| Crystal | Space group | Case | Theory | Result | experiment |
|---|---|---|---|---|---|
| InAl5Sb2As4 | Pmm2 | - | SevenNet-l3i5 (machine-learned potential) | shear modulus (Hill average) 24.38 GPa; Young's modulus (Hill average) 64.04 GPa; Poisson's ratio (Hill average) 0.314; Vickers hardness (empirical estimate) 3.681 GPa; longitudinal speed of sound in a polycrystal 4.680 km/s; transverse speed of sound in a polycrystal 2.439 km/s | - |
| ordered YIn0.5Ga2.5 | I4/mmm | on the lattice of Y2Al5In | MACE-MPA-0 (machine-learned potential) | shear modulus (Hill average) 39.43 GPa; Young's modulus (Hill average) 98.62 GPa; elastic constant C11 127.2 GPa; elastic constant C12 27.23 GPa; elastic constant C13 44.06 GPa; elastic constant C33 107.8 GPa | - |
| NbZr3O8 (niobium zirconium oxide) | Pmmm | - | MACE-MPA-0 (machine-learned potential) | shear modulus (Hill average) 89.36 GPa; Young's modulus (Hill average) 238.5 GPa; Poisson's ratio (Hill average) 0.335; longitudinal speed of sound in a polycrystal 7.669 km/s; transverse speed of sound in a polycrystal 3.823 km/s; elastic Debye temperature 570.9 K | - |
| Cu2ScAlO4 | C2/m | - | DFT-PBE | shear modulus (Hill average) 57.43 GPa; Young's modulus (Hill average) 152.4 GPa; Poisson's ratio (Hill average) 0.327; longitudinal speed of sound in a polycrystal 6.916 km/s; transverse speed of sound in a polycrystal 3.509 km/s | - |
| Ga3P2Sb | I-4m2 | - | RPBE | shear modulus (Hill average) 39.01 GPa; Young's modulus (Hill average) 96.05 GPa; elastic constant C11 119.2 GPa; elastic constant C12 19.14 GPa; elastic constant C13 40.49 GPa | - |
| ordered CdSn2S1.5Se1.5 | P2/m | - | MACE-MPA-0 (machine-learned potential) | shear modulus (Hill average) 18.25 GPa; Young's modulus (Hill average) 49.24 GPa; Poisson's ratio (Hill average) 0.349; longitudinal speed of sound in a polycrystal 3.721 km/s; transverse speed of sound in a polycrystal 1.791 km/s; elastic Debye temperature 204.7 K | - |
| K2AuFeH6 (potassium gold iron hydride) | P4/mmm | - | PET-OMat-S (machine-learned potential) | shear modulus (Hill average) 25.37 GPa; Young's modulus (Hill average) 61.55 GPa; elastic constant C11 104.8 GPa; elastic constant C12 20.64 GPa; elastic constant C13 16.59 GPa; elastic constant C33 39.56 GPa | - |
| RuCoSi4 (ruthenium cobalt silicide) | R-3m | - | PET-OMat-S (machine-learned potential) | shear modulus (Hill average) 44.68 GPa; Young's modulus (Hill average) 122.5 GPa; elastic constant C11 202.6 GPa; elastic constant C12 118.4 GPa; elastic constant C13 143.8 GPa; elastic constant C33 221.6 GPa | - |
| Ti2ZrN3 | P2/m | - | PET-MAD-S 1.6 (machine-learned potential) | shear modulus (Hill average) 145.8 GPa; Young's modulus (Hill average) 364.3 GPa; Poisson's ratio (Hill average) 0.249; longitudinal speed of sound in a polycrystal 8.497 km/s; transverse speed of sound in a polycrystal 4.912 km/s; elastic Debye temperature 741.7 K | - |
| HfNbN2 (hafnium niobium nitride) | P-6m2 | - | PET-MAD-S 1.6 (machine-learned potential) | shear modulus (Hill average) 181.2 GPa; Young's modulus (Hill average) 433.5 GPa; elastic constant C11 486.1 GPa; elastic constant C12 138.8 GPa; elastic constant C13 83.70 GPa; elastic constant C33 557.6 GPa | - |
| rutile ZnF2 | P42/mnm | - | SevenNet-l3i5 (machine-learned potential) | shear modulus (Hill average) 32.61 GPa; Young's modulus (Hill average) 88.01 GPa; elastic constant C11 110.7 GPa; elastic constant C12 83.23 GPa; elastic constant C13 82.19 GPa; elastic constant C33 180.3 GPa | shear modulus = 39.33 GPa (rutile, 298 K, Hill average of single-crystal constants, ultrasonic pulse), C11 = 125.5 GPa, C12 = 91.8 GPa, C13 = 83 GPa, C33 = 192.2 GPa |
| SrPbTi2O6 (strontium lead titanium oxide) | Fm-3m | - | MACE-MPA-0 (machine-learned potential) | shear modulus (Hill average) 96.79 GPa; Young's modulus (Hill average) 245.0 GPa; elastic constant C11 293.5 GPa; elastic constant C12 114.5 GPa; elastic constant C44 102.0 GPa; Poisson's ratio (Hill average) 0.266 | - |
| Sn-Pb compound SnPb | Fm-3m | on the lattice of SnSb | PET-OMAD-S (machine-learned potential) | shear modulus (Hill average) 18.28 GPa; Young's modulus (Hill average) 50.12 GPa; elastic constant C11 150.5 GPa; elastic constant C12 21.69 GPa; elastic constant C44 4.94 GPa; Poisson's ratio (Hill average) 0.371 | - |
| SnZnSSe | P4/mmm | - | PET-OMat-S (machine-learned potential) | shear modulus (Hill average) 28.27 GPa; Young's modulus (Hill average) 72.27 GPa; elastic constant C11 100.1 GPa; elastic constant C12 48.74 GPa; elastic constant C13 24.74 GPa; elastic constant C33 95.50 GPa | - |
| fcc Au | - | - | MACE-MPA-0 (machine-learned potential) | shear modulus (Hill average) 19.48 GPa; Young's modulus (Hill average) 55.76 GPa; elastic constant C11 151.0 GPa; elastic constant C12 127.3 GPa; elastic constant C44 27.17 GPa | shear modulus = 27 GPa, Young's modulus = 79 GPa (fcc, 293 K, annealed), C11 = 196 GPa (single crystal), C12 = 157 GPa (fcc, single crystal, 298 K), C44 = 42 GPa (fcc) |
| AlN | Fm-3m | - | DFT-PBEsol | shear modulus (Hill average) 228.4 GPa; Young's modulus (Hill average) 531.6 GPa; elastic constant C11 455.7 GPa; elastic constant C12 167.2 GPa; elastic constant C44 310.9 GPa | AlN (P63mc): shear modulus = 137 GPa (ceramic, 298 K, hot-pressed), Young's modulus = 340 GPa (ceramic, 98% AlN) |